First-principles data

formula & symmetry & method & V/N [A^3/atom] & experimental value \\
\hline
PdKAs & P4/nmm & r2SCAN+rVV10 & 23.9 & - \\
PtIr$_{2}$Rh$_{2}$ & C2/m & r2SCAN & 14.2 & - \\
AuSb$_{2}$Te$_{4}$ & R3m & r2SCAN+rVV10 & 29.8 & - \\
PdMg$_{3}$ & P6$_{3}$/mmc & PBE & 19.8 & PdMg3 (P63cm): volume 19.39 Å³/atom (293 K, diffraction) \\
AlBeLiO$_{3}$ & P6$_{3}$mc & r2SCAN & 7.6 & - \\
CuRb$_{4}$Cl$_{5}$ & C2/m & r2SCAN+rVV10 & 34.3 & - \\
ordered Mg$_{0.2}$Cd$_{0.8}$Cl$_{2}$ & R$\bar{3}$m & r2SCAN+rVV10 & 24.2 & - \\
PdAcN & P4$_{2}$/mmc & r2SCAN & 19.8 & - \\
cotunnite-type barium difluoride & - & r2SCAN & 17.9 & BaF2 (Fm-3m): volume 19.86 Å³/atom (diffraction) \\
VTaCs$_{2}$O$_{6}$ & P2$_{1}$ & r2SCAN & 19.2 & - \\
TiPt3 & I4/mmm & r2SCAN & 15.1 & TiPt3 (P-3m1): volume 14.61 Å³/atom (diffraction) \\
CdP$_{2}$H$_{6}$I$_{2}$ & P2$_{1}$/c & r2SCAN+rVV10 & 19.6 & - \\
zinc orthosilicate-II & - & r2SCAN & 11.3 & Zn2SiO4 (R-3): volume 12.52 Å³/atom (diffraction) \\
ZrP & Fm-3m & r2SCAN+rVV10 & 18.4 & volume 18.30 Å³/atom (diffraction) \\
AgSc$_{3}$N & Pm$\bar{3}$m & r2SCAN & 17.3 & - \\
ZrPaSb & I4/mmm & r2SCAN+rVV10 & 24.9 & - \\
Cu$_{4}$Eu$_{2}$As$_{5}$ & I4/mmm & r2SCAN & 18.8 & - \\
In$_{5}$Th$_{3}$Po$_{2}$ & I4/mmm & r2SCAN & 29.3 & - \\
zirconium(IV) bromide & Pca2$_{1}$ & r2SCAN+rVV10 & 32.0 & - \\
RuLaGe$_{3}$ & I4mm & r2SCAN & 19.9 & - \\
IrPt5Sn2 & I4mm & r2SCAN & 16.2 & - \\
HfMg$_{2}$B$_{4}$ & R$\bar{3}$m & r2SCAN & 11.5 & - \\
SnSr$_{2}$F$_{6}$ & P4/nmm & r2SCAN+rVV10 & 15.6 & - \\
EuSrF$_{4}$ & P4/mmm & r2SCAN & 16.2 & - \\